GW (G₀W₀@PBE) gives orthorhombic AlInTe<sub>3</sub> (Cmc2<sub>1</sub>, no. 36) a calculated energy gap of 1.11 eV.

r²SCAN+rVV10 gives D019 WIr3 (P63/mmc) a calculated energy gap of 0.00 eV.

rev-vdW-DF2 predicts that a (101)-oriented surface of L10 RhV (10.8 Å thick) has a calculated energy gap of 0.00 eV.

r2SCAN gives a (110) film of Hf3RuPd2 (about 9 Å thick) a calculated energy gap of 0.00 eV.

When bulk Nb (Im-3m) is measured, the band gap is 0 eV (a metal, no gap). HSEsol gives the (111) surface of Nb (Fd-3m) (15.4 Å film) a calculated energy gap of 0.00 eV.

HSE03 gives monoclinic SnZrHf<sub>2</sub>S<sub>8</sub> (Pm, no. 6) a calculated energy gap of 1.16 eV.

HSE06 predicts that tetragonal GaInZn (P4/nmm, no. 129) has a calculated energy gap of 0.00 eV.

HSE12 gives a (0001)-oriented surface of hexagonal Rh<sub>3</sub>V (P6<sub>3</sub>/mmc, no. 194) (8.5 Å thick) a calculated energy gap of 0.00 eV.

HSEsol predicts that a (010)-oriented surface of monoclinic Ba<sub>2</sub>CN<sub>2</sub>Br<sub>2</sub> (C2/m, no. 12) (11.5 Å thick) has a calculated energy gap of 4.03 eV.

HISS gives MgSn4ZnO6 (Cm) a calculated energy gap of 1.44 eV.

HSE06 predicts that a (110)-oriented surface of tetragonal Au<sub>2</sub>Yb (I4/mmm, no. 139) (10.3 Å thick) has a calculated energy gap of 0.00 eV.

HISS predicts that orthorhombic FeMnB<sub>2</sub> (Amm2, no. 38) has a calculated energy gap of 0.00 eV.

In the lab, bulk FeTe2 (Pnnm) shows a band gap of 0.35 eV (electrical transport). HSE06 predicts that a (001)-oriented surface of pyrite-type FeTe<sub>2</sub> (Pa-3, no. 205) (9.3 Å thick) has a calculated energy gap of 1.58 eV.

HSEsol gives a (11-20)-oriented surface of rhombohedral Al<sub>2</sub>PSb (R3m, no. 160) (4.1 Å thick) a calculated energy gap of 2.43 eV.

HSEsol gives a (100) surface slab of Al<sub>2</sub>Ag<sub>4</sub>La (film thickness ~10 Å, plane indexed on the ordered lattice, Li replacing the outermost Ag atoms) a calculated energy gap of 0.00 eV.

HSE12 gives a (11-20)-oriented surface of rhombohedral PdRh<sub>2</sub>Ru (R-3m, no. 166) (4.0 Å thick) a calculated energy gap of 0.00 eV.

HISS gives Nb2MnIr3 (P2/m) a calculated energy gap of 0.00 eV.

HSE03 gives a (001)-oriented surface of rhombohedral GaNiO<sub>3</sub> (R-3, no. 148) (8.8 Å thick) a calculated energy gap of 1.64 eV.

HSE06 gives orthorhombic Al<sub>2</sub>SSe<sub>2</sub> (Imm2, no. 44) a calculated energy gap of 3.32 eV.

HSE06+D3(BJ) gives Ti2Mo3S10 (Cm) a calculated energy gap of 0.00 eV.

In the lab, Gd2O2S (P-3m1) shows an optical gap of 4.6 eV (roughly, at an unstated temperature). r2SCAN predicts that Gadox (Gd<sub>2</sub>O<sub>2</sub>S) has a calculated energy gap of 2.97 eV.

r2SCAN predicts that a (010)-oriented surface of monoclinic PbK<sub>2</sub>SeTe (P2<sub>1</sub>/m, no. 11) (11.3 Å thick) has a calculated energy gap of 1.66 eV.

LDA gives a (010) surface slab of Ga<sub>2</sub>IrO<sub>6</sub> (slab thickness of about 10 Å, surface indexed in the ordered cell) a calculated energy gap of 0.00 eV.

HSE06 gives orthorhombic In<sub>2</sub>Mg<sub>2</sub>Ca<sub>3</sub> (Immm, no. 71) a calculated energy gap of 0.00 eV.

PBEsol gives a (11-20)-oriented surface of rhombohedral Al<sub>4</sub>AgCo<sub>2</sub> (R3m, no. 160) (4.2 Å thick) a calculated energy gap of 0.00 eV.

HSE06 predicts that a (001)-oriented surface of monoclinic BiSn<sub>2</sub>Au<sub>6</sub> (C2/c, no. 15) (7.0 Å thick) has a calculated energy gap of 0.00 eV.

PBEsol predicts that a (110)-oriented surface of orthorhombic Ga<sub>2</sub>CuAu<sub>4</sub> (Pbam, no. 55) (10.9 Å thick) has a calculated energy gap of 0.00 eV.

HSE06 gives a (001)-oriented surface of tetragonal WTa<sub>2</sub> (I4/mmm, no. 139) (14.6 Å thick) a calculated energy gap of 0.00 eV.

r2SCAN predicts that a (001) surface slab of In<sub>2</sub>RhBa (~8 Å thick, outermost In replaced by Ga) has a calculated energy gap of 0.00 eV.

LDA predicts that monoclinic Al<sub>4</sub>InPAs<sub>4</sub> (Cm, no. 8) has a calculated energy gap of 1.38 eV.

HSE03 predicts that the (110) surface of PdNi4 (I4/m) (8.0 Å film) has a calculated energy gap of 0.00 eV.

PBEsol gives the (100) surface of Ba2Y2Bi2S (I4/mmm) (12.9 Å film) a calculated energy gap of 0.00 eV.